Computed values

Sc$_{2}$TeO$_{6}$ (#136) by r2SCAN → net magnetic moment 0.0 μB per atom
CdI2-type SiS$_{2}$, Cu at an interstitial site ($\mathrm{Cu_{i}}$) by the study of a defect (r2SCAN+rVV10, against HSE06's band edges) → defect's formation energy in mid-gap, under the growth that favours it 0.14 eV, interstitial's formation energy in mid-gap, from its element -0.05 eV
Pd$_{2}$Si (#189) by revTPSS → volume 14 Å³ per atom [experiment: volume = 13.94 Å³/atom (diffraction)]
Sc$_{4}$CuS$_{2}$ (#166) by r2SCAN → density 3.78 g/cm³, energy above competing phases 113 meV/atom, cohesive energy 4.89 eV/atom, states at Fermi level 0.69 per eV per atom
Ag8Zn3CoSc4F28 (P-1), (011) surface by r2SCAN → surface energy 0.5 J/m²
Mg$_{3}$Ga$_{2}$Se$_{6}$ (#146), neutral Mg vacancy ($\mathrm{V_{Mg}}$) by r2SCAN+rVV10 → change of the net moment by a vacancy 0.00 μB
YRh3C (Pm-3m) by r2SCAN → formation energy -0.5 eV per atom
Ce$_{2}$(CN$_{2}$)$_{3}$ (#12) by r2SCAN+rVV10 → shear modulus 32 GPa, Young's modulus 86 GPa
BaW$_{2}$O$_{6}$ (#63), (120)-oriented surface by r2SCAN → surface energy 1.0 J/m²
Sr$_{5}$Cd$_{3}$ (#140), (001)-oriented surface by RPBE → adsorption energy of H by RPBE -0.39 eV
ZnC$_{4}$H$_{2}$O$_{4}$·2H$_{2}$O (#14), (100)-oriented surface by r2SCAN+rVV10 → surface energy 0.2 J/m²
Al$_{7}$Ta$_{16}$SbO$_{48}$ (#69) by r2SCAN → shear modulus 122 GPa, Young's modulus 310 GPa